Computed values

Al₂CdZnCu₄Te₈ (#38) (+0.5% isotropic strain within the (001) plane) was studied in DFT-r2SCAN, where its cell volume per atom equals 28 Å^3/atom. Al₃GaN₃Sb (#8) was studied in MACE-MPA-0 (machine-learned potential) (remark: doubtful: it relaxed to a cell whose proportions differ from the given one's by over 8%), where its cell volume per atom equals 17 Å^3/atom. Within PET-MAD-S 1.6 (machine-learned potential), D019 Ti3Sn (P63/mmc) is found to have a cell volume per atom of 18 Å^3/atom. GaKGeO₄ (#82) (uniaxial strain ε = -3% along [110]) was studied in DFT-PBEsol, where its cell volume per atom equals 16 Å^3/atom. Within PET-OMat-S (machine-learned potential), V₅NbC₂As₂ (#38) is found to have a cell volume per atom of 13 Å^3/atom. Be₂CdMgSe₄ (#156) was studied in DFT-HSE06, where its cell volume per atom equals 22 Å^3/atom. Within DFT-r2SCAN, AlPrH₆ (#166) is found to have a cell volume per atom of 9 Å^3/atom. When VPO5 (Pnma) is measured, the volume is 11.87 Å³/atom (diffraction). vanadium oxyphosphate (VPO₅) (#129) (P4/n symmetry prior to optimization) was studied in BEEF-vdW, where its cell volume per atom equals 13 Å^3/atom. Ruddlesden–Popper V₂Sr₃O₇ (#139) was studied in CHGNet 0.3.0 (machine-learned potential), where its cell volume per atom equals 13 Å^3/atom. Within DFT-PBEsol, Mn6BSi2 (P-62m) (spins alternating (0001) planes) is found to have a cell volume per atom of 10 Å^3/atom. Within DFT-r2SCAN, Ti4NiAu3 (P4/mmm) is found to have a cell volume per atom of 16 Å^3/atom. As measured, FePt (P4/mmm) has a volume of 13.80 Å³/atom (diffraction). Within DFT-r2SCAN, FePt (R-3m) is found to have a cell volume per atom of 14 Å^3/atom.